DFT results

r2SCAN run on HfO2 (P42/nmc) finished: volume = 11.1 Å³ per atom [experimental value: HfO2 (P21/c): volume 11.53 Å³/atom (diffraction)]
HSE06 run on In2LuBa (P4/mmm) finished: calculated band gap = 0.00 eV